At the DFT-PBE level, B8N7P in Cm (+0.8% uniaxial strain along [100]) shows a lattice constant a of 8.880 Å, a lattice constant b of 2.645 Å, a lattice constant c of 9.224 Å, a density of 3.357 g/cm³, a mean distance to the nearest neighbour of 1.594 Å and a shortest distance from B to its first shell of neighbours of 1.557 Å. According to DFT (LDA), AlGaIn₂O₆ in P-6m2 (-3% strain applied along the [11-20] axis) has a lattice constant a of 3.265 Å, a lattice constant c of 11.95 Å, a density of 6.496 g/cm³, a mean distance to the nearest neighbour of 1.937 Å, a shortest distance from O to its first shell of neighbours of 1.858 Å and a longest distance from O to its first shell of neighbours of 2.171 Å. In the lab, CNb (face-centred cubic, Fm-3m) shows a density of 7.82 g/cm³. At the DFT-PBE level, CNb in P-6m2 shows a lattice constant a of 3.056 Å, a lattice constant c of 2.879 Å, a density of 7.483 g/cm³ and a mean distance to the nearest neighbour of 2.277 Å. According to PBE+D3(BJ), Ba₂F₈PbSn in P4mm has a lattice constant a of 4.488 Å, a lattice constant c of 10.62 Å, a density of 5.839 g/cm³ and a mean distance to the nearest neighbour of 2.373 Å. According to DFT-PBEsol, HfNbSi₄Ti₂ in Pmmm (at 5 GPa) has a lattice constant a of 3.586 Å, a lattice constant b of 4.340 Å, a lattice constant c of 7.557 Å, a density of 6.769 g/cm³, a mean distance to the nearest neighbour of 2.592 Å and a shortest distance from Hf to its first shell of neighbours of 2.653 Å. According to DFT-PBEsol, Co₃NiSi₄ in R3 (at 6 GPa) has a lattice constant a of 6.165 Å, a lattice constant c of 7.587 Å, a density of 6.938 g/cm³, a mean distance to the nearest neighbour of 2.290 Å, a shortest distance from Ni to its first shell of neighbours of 2.313 Å and a longest distance from Ni to its first shell of neighbours of 2.688 Å. At the DFT-PBEsol level, Hf₂NiRu in P4/mmm (-1% (001) biaxial strain) shows a lattice constant a of 3.137 Å, a lattice constant c of 6.442 Å, a density of 13.53 g/cm³, a mean distance to the nearest neighbour of 2.734 Å, a shortest distance from Ru to its first shell of neighbours of 2.756 Å and a longest distance from Ru to its first shell of neighbours of 2.756 Å. According to PBE+U, Fe₂O₉Sr₃Te in P-3m1 has a lattice constant a of 5.641 Å and a lattice constant c of 6.945 Å. According to rev-vdW-DF2, MoSe₄W in P-6m2 (at 4.5 GPa) has a lattice constant a of 3.255 Å, a lattice constant c of 12.46 Å, a density of 8.646 g/cm³, a mean distance to the nearest neighbour of 2.524 Å and a mean distance from the Se site to its 3 nearest neighbours of 2.524 Å. At the DFT (r2SCAN) level, Ga₂Se₄Sr in Cccm (-1.2% (010) biaxial strain) shows a lattice constant a of 6.218 Å, a lattice constant b of 11.06 Å, a lattice constant c of 10.91 Å, a density of 4.806 g/cm³, a mean distance to the nearest neighbour of 2.521 Å and a shortest distance from Ga to its first shell of neighbours of 2.397 Å. When AlO3Sc (perovskite, Pnma) at ambient pressure is measured, the density is 4.28 g/cm³. At the DFT-PBEsol level, AlO₃Sc in R3c (at 2.5 GPa) shows a lattice constant a of 5.057 Å, a lattice constant c of 13.11 Å, a density of 4.116 g/cm³, a mean distance to the nearest neighbour of 1.910 Å, a shortest distance from Sc to its first shell of neighbours of 2.047 Å and a longest distance from Sc to its first shell of neighbours of 2.185 Å. According to rev-vdW-DF2, S₃Se₅Sn₄ in Cm (-3% (010) biaxial strain) has a lattice constant a of 24.18 Å, a lattice constant b of 3.862 Å, a lattice constant c of 6.378 Å, a density of 5.581 g/cm³, a mean distance to the nearest neighbour of 2.626 Å and a shortest distance from S to its first shell of neighbours of 2.573 Å. According to PBE+U, BaO₈SrV₄ in P2₁ has a lattice constant a of 5.640 Å, a lattice constant b of 9.465 Å, a lattice constant c of 8.667 Å and a β of the conventional cell of 93.60 °. Experiment gives Ta0.5Hf0.5C (alloy, rock salt, Fm-3m) a density of 13.6 g/cm³ (X-ray diffraction). According to DFT-PBE, HfTaC2 in R-3m has a lattice constant a of 3.216 Å, a lattice constant c of 15.82 Å, a density of 13.48 g/cm³, a mean distance to the nearest neighbour of 2.264 Å, a shortest distance from Hf to its first shell of neighbours of 2.305 Å and a longest distance from Hf to its first shell of neighbours of 2.305 Å. At the PBE+D3(BJ) level, WMoSe2Te2 in Imm2 (+3% uniaxial strain along [001]) shows a lattice constant a of 3.373 Å, a lattice constant b of 26.60 Å, a lattice constant c of 6.018 Å, a density of 8.524 g/cm³, a mean distance to the nearest neighbour of 2.600 Å and a shortest distance from W to its first shell of neighbours of 2.544 Å. At the DFT-PBEsol level, Au₂O₃Sc₂Se₃ in C2 (-0.5% strain applied along the [100] axis) shows a lattice constant a of 12.03 Å, a lattice constant b of 3.963 Å, a lattice constant c of 8.940 Å, a density of 7.254 g/cm³, a mean distance to the nearest neighbour of 2.130 Å and a shortest distance from Sc to its first shell of neighbours of 1.943 Å. When Ge2N2O (Cmc21) is measured, a = 9.312, b = 5.755, c = 5.105 Å (time-of-flight neutron diffraction, on the paper's own axes). According to DFT-PBEsol, Ge₂N₂O in Cmc2₁ has a lattice constant a of 9.344 Å, a lattice constant b of 5.783 Å, a lattice constant c of 5.127 Å, a density of 4.538 g/cm³ and a mean distance to the nearest neighbour of 1.790 Å. According to DFT (LDA), Al₂GaInP₄ in Pm has a lattice constant a of 6.418 Å, a lattice constant b of 3.896 Å, a lattice constant c of 6.749 Å, a density of 3.566 g/cm³, a mean distance to the nearest neighbour of 2.365 Å and a β of the conventional cell of 90.11 °. In experiments on NZr (Fm-3m), a = 4.56 Å (NaCl type) and the density is 7.32 g/cm³ (fcc). At the DFT-PBEsol level, B1 NZr shows a lattice constant a of 4.544 Å, a density of 7.450 g/cm³, a mean distance to the nearest neighbour of 2.272 Å and a shortest distance from Zr to another atom of 2.272 Å. According to rVV10, Mo₃Se₂Te₆W in P3m1 (+1.5% strain applied along the [0001] axis) has a lattice constant a of 3.531 Å, a lattice constant c of 28.39 Å, a density of 7.559 g/cm³, a mean distance to the nearest neighbour of 2.706 Å, a shortest distance from W to its first shell of neighbours of 2.606 Å and a longest distance from W to its first shell of neighbours of 2.766 Å. According to DFT (r2SCAN), AlB₃P₄ in P-43m has a lattice constant a of 4.805 Å, a density of 2.743 g/cm³ and a mean distance to the nearest neighbour of 2.060 Å. At the DFT-PBEsol level, HfS₈Sn₃ in R-3m (+1% (0001) biaxial strain) shows a lattice constant a of 7.394 Å, a lattice constant c of 17.72 Å, a density of 4.697 g/cm³, a mean distance to the nearest neighbour of 2.564 Å, a shortest distance from Sn to its first shell of neighbours of 2.575 Å and a longest distance from Sn to its first shell of neighbours of 2.582 Å. In experiments on GdO3Sc (perovskite, Pnma), the density is 6.638 g/cm³ (from unit-cell volume). At the DFT-PBEsol level, GdO₃Sc in P3m1 shows a lattice constant a of 3.553 Å, a lattice constant c of 5.690 Å, a density of 6.678 g/cm³ and a mean distance to the nearest neighbour of 2.159 Å. As measured, unstrained O3SnSr (orthorhombic, Pnma) has a density of 6.56 g/cm³ (powder, X-ray density). At the DFT-PBEsol level, O₃SnSr in R-3 (-2% strain applied along the [0001] axis) shows a lattice constant a of 5.638 Å, a lattice constant c of 15.77 Å, a density of 5.837 g/cm³, a mean distance to the nearest neighbour of 2.140 Å, a shortest distance from Sn to its first shell of neighbours of 2.073 Å and a longest distance from Sn to its first shell of neighbours of 2.130 Å. At the DFT-PBE level, LaLiO₆Ru₂ in P4/mmm shows a lattice constant a of 3.960 Å, a lattice constant c of 7.706 Å, a density of 6.102 g/cm³, a mean distance to the nearest neighbour of 2.098 Å, a shortest distance from La to its first shell of neighbours of 2.635 Å and a longest distance from La to its first shell of neighbours of 2.800 Å. According to DFT-PBEsol, Al₄AsSb₃ in I-42m (+1.2% (001) biaxial strain) has a lattice constant a of 6.120 Å, a lattice constant c of 11.93 Å, a density of 4.076 g/cm³, a mean distance to the nearest neighbour of 2.564 Å, a shortest distance from Al to its first shell of neighbours of 2.499 Å and a longest distance from Al to its first shell of neighbours of 2.692 Å. According to DFT-PBE, a 2D sheet of MoS₂ has a lattice constant a of 3.185 Å, a mean distance to the nearest neighbour of 2.413 Å, a height between the outermost atoms of 3.126 Å, a shortest distance from S to its first shell of neighbours of 2.413 Å and a longest distance from S to its first shell of neighbours of 2.413 Å. According to PBE+D3(BJ), MoSSe in P6₃mc (+1.6% (0001) biaxial strain) has a lattice constant a of 3.262 Å, a lattice constant c of 12.28 Å, a density of 6.074 g/cm³, a mean distance to the nearest neighbour of 2.455 Å, a shortest distance from Se to its first shell of neighbours of 2.533 Å and a longest distance from Se to its first shell of neighbours of 2.533 Å. At the DFT-PBE level, AlGaInP₃ in P3m1 (-1% (0001) biaxial strain) shows a lattice constant a of 3.958 Å, a lattice constant c of 9.885 Å, a density of 3.769 g/cm³, a mean distance to the nearest neighbour of 2.406 Å, a shortest distance from Al to its first shell of neighbours of 2.366 Å and a longest distance from Al to its first shell of neighbours of 2.408 Å. According to DFT-PBEsol, CoMo₂ in Fm-3m (at 3 GPa) has a lattice constant a of 5.639 Å, a density of 9.292 g/cm³, a mean distance to the nearest neighbour of 2.442 Å, a shortest distance from Co to its first shell of neighbours of 2.442 Å, a longest distance from Co to its first shell of neighbours of 2.442 Å and a change in volume of -1.292 %. At the DFT-PBEsol level, HfSi₄Ti in F222 shows a lattice constant a of 4.902 Å, a lattice constant b of 8.393 Å, a lattice constant c of 8.703 Å, a density of 6.284 g/cm³ and a mean distance to the nearest neighbour of 2.579 Å. At the DFT-PBEsol level, S₃SeZn₄ in P3m1 (at 3 GPa) shows a lattice constant a of 3.788 Å, a lattice constant c of 12.43 Å, a density of 4.696 g/cm³ and a mean distance to the nearest neighbour of 2.307 Å.